Simulation summary

With PET-OMat-S (machine-learned potential), we obtain for V₃Zn₆AlGa₂ [#12] a G_VRH of 67.70 GPa, a VRH-averaged elastic modulus E of 169.4 GPa, a maximum zone-centre vibrational frequency of the computational cell of 321.6 cm⁻¹, a mixing energy relative to VZn₂Ga and VZn₂Al in the P4/mmm structure of 0.909 meV/atom, a Poisson's ratio (Voigt–Reuss–Hill average) of 0.251 and a polycrystalline longitudinal sound velocity of 5.419 km/s.
Calculations on MgHg₃Se₃Te [#25] with LDA yield a ΔEf of -0.4 eV atom⁻¹.
With HSE06+BSE, we obtain for Li₂InO₂F [#164] a lowest direct exciton binding energy of 0.624 eV and a n_BSE(589 nm) of 1.913.
Calculations on VS₂IBr [#2] with r²SCAN+D3(BJ)-ATM yield a V/N of 25 Å³/atom.
With r²SCAN, we obtain for Sn₂Si₃Ge₃ [#6] ([001] axis strained by +2%, remaining dimensions unchanged) a minimum optical phonon frequency ω_min at the Γ point (imaginary modes negative) of 50.61 cm⁻¹.
With GGA-PBEsol, we obtain for delafossite CuGaO2 [R-3m] a V/N of 11 Å³/atom. When it is measured, the volume is 11.32 Å³/atom (diffraction).
With GGA-PBEsol, we obtain for Sc₄HfZrIn₂ [#139] a V/N of 22 Å³/atom.
Calculations on NiZnGa [#47] with LDA yield a V/N of 14 Å³/atom.
Calculations on Pb₅HgS₆ [#164] with GGA-PBEsol yield a ΔEf of -0.5 eV atom⁻¹.
With r²SCAN+SOC, we obtain for YCu₃Al₂ [#191] a ΔEf of -0.4 eV atom⁻¹.
With PET-OMat-S (machine-learned potential), we obtain for NaLaYAg [#99] a G_VRH of 11.95 GPa, a VRH-averaged elastic modulus E of 29.90 GPa, an elastic constant C11 of 42.66 GPa, an elastic constant C12 of 6.13 GPa, an elastic constant C13 of 15.75 GPa and an elastic constant C33 of 22.81 GPa.
Calculations on MnCo₂Zn₄ [#166] with r²SCAN yield a V/N of 13 Å³/atom.
Calculations on YLiGa [P63/mmc] (at 4 GPa) with r²SCAN yield a density of electronic states g(E) within roughly 0.2 eV on either side of the Fermi level of 0.915 states/eV per atom.
Calculations on lithium metastannate [#65] (-1.2% strain applied along the [100] axis) with HSE yield a minimum optical phonon frequency ω_min at the Γ point (imaginary modes negative) of 229.1 cm⁻¹.
With Stillinger-Weber (force field), we obtain for Zn8SeTe7 [P3m1] (-3% biaxial strain in the (10-10) plane) a V/N of 27 Å³/atom.
Calculations on KLaTl₂I₆ [#146] with HSE (remark: without LO-TO splitting) yield a highest-frequency Γ mode without LO–TO splitting of 126 cm⁻¹.
With GGA-PBEsol, we obtain for TaNi2As2 [P-3m1] a ΔEf of -0.3 eV atom⁻¹.
Calculations on Ti₂Sn [#65] with HSE yield a minimum optical phonon frequency ω_min at the Γ point (imaginary modes negative) of 110.2 cm⁻¹.
With GGA-PBEsol, we obtain for YIrAl₄Si₂ [#123] a ΔEf of -0.6 eV atom⁻¹.
With HSE, we obtain for CdScS2 [R-3m] a bulk modulus B of 44 GPa.
With HSE06+D3, we obtain for krypton [#223] a calculated smallest valence-to-conduction band gap at the same k-point of 8.448 eV. Experiment gives Kr (solid, Fm-3m) a band gap of 11.7 eV (from Wannier series limit, n=2 and 3 lines, optical exciton series).
Calculations on CdHgTe₂ [#115] with GGA-PBEsol (remark: doubtful: two programs disagree under PBEsol) yield a c-axis lattice thermal conductivity at 300 K of 1.722 W/m-K.
Calculations on BaTeSe₂ [#99] ((001) in-plane biaxial strain of +2%, no out-of-plane cell relaxation) with HSE yield a calculated band gap Eg of 0.0 eV.
Calculations on Ga₂Al₄N₅P [#156] (biaxially strained by +1.5% in the (112̄0) plane) with r²SCAN yield an a-axis lattice constant of 3.262 Å, a cell length c of 16.21 Å, a theoretical density of 3.920 g/cm3, an avg. NN distance rNN of 1.950 Å, a minimum distance from N to its nearest neighbors of 1.904 Å and a distance from nitrogen to the furthest atom in its first coordination sphere of 1.991 Å.
Calculations on RbLi2As [R-3m] with PBEsol+D3(BJ) yield a calculated smallest valence-to-conduction band gap at the same k-point of 0.456 eV.
Calculations on SrScIn [#129] with PET-OMAD-S (machine-learned potential) (remark: without LO-TO splitting) yield a highest-frequency Γ mode without LO–TO splitting of 185 cm⁻¹.
Calculations on CaYSeS [R3m] (+3.6% shear strain between [0001] and [1-100]) with GGA-PBEsol yield a minimum optical phonon frequency ω_min at the Γ point (imaginary modes negative) of 150.2 cm⁻¹.
With MN15-L, we obtain for Na2InBiCl6 [R3] (remark: doubtful) a directional harmonic mean hole mass ⟨1/mh*⟩⁻¹ of 2.176 m0.
With HSE, we obtain for aluminium nitride [#136] (external pressure of 3 GPa) a calculated band gap Eg of 5.3 eV. In the lab, AlN (adamantine, P63mc) at ambient pressure shows a band gap of 6.2 eV (300 K).
With PET-MAD-S 1.6 (machine-learned potential), we obtain for Ta₃Pt₄Cu [#47] (at the lattice parameters of Ta₃Ru₄Cu) (remark: without LO-TO splitting) a highest-frequency Γ mode without LO–TO splitting of 220 cm⁻¹.
Calculations on LaNi2SbC [Cmcm] with MACE-MPA-0 (machine-learned potential) yield a G_VRH of 44.40 GPa, a VRH-averaged elastic modulus E of 115.6 GPa, a Poisson's ratio (Voigt–Reuss–Hill average) of 0.301, a polycrystalline longitudinal sound velocity of 4.542 km/s, a transverse acoustic velocity vT in polycrystalline form of 2.422 km/s and a Debye temperature from elastic wave velocities of 312.6 K.
With LDA, we obtain for In₃AlN₂As₂ [#160] a density of electronic states g(E) within roughly 0.2 eV on either side of the Fermi level of 0.096 states/eV per atom.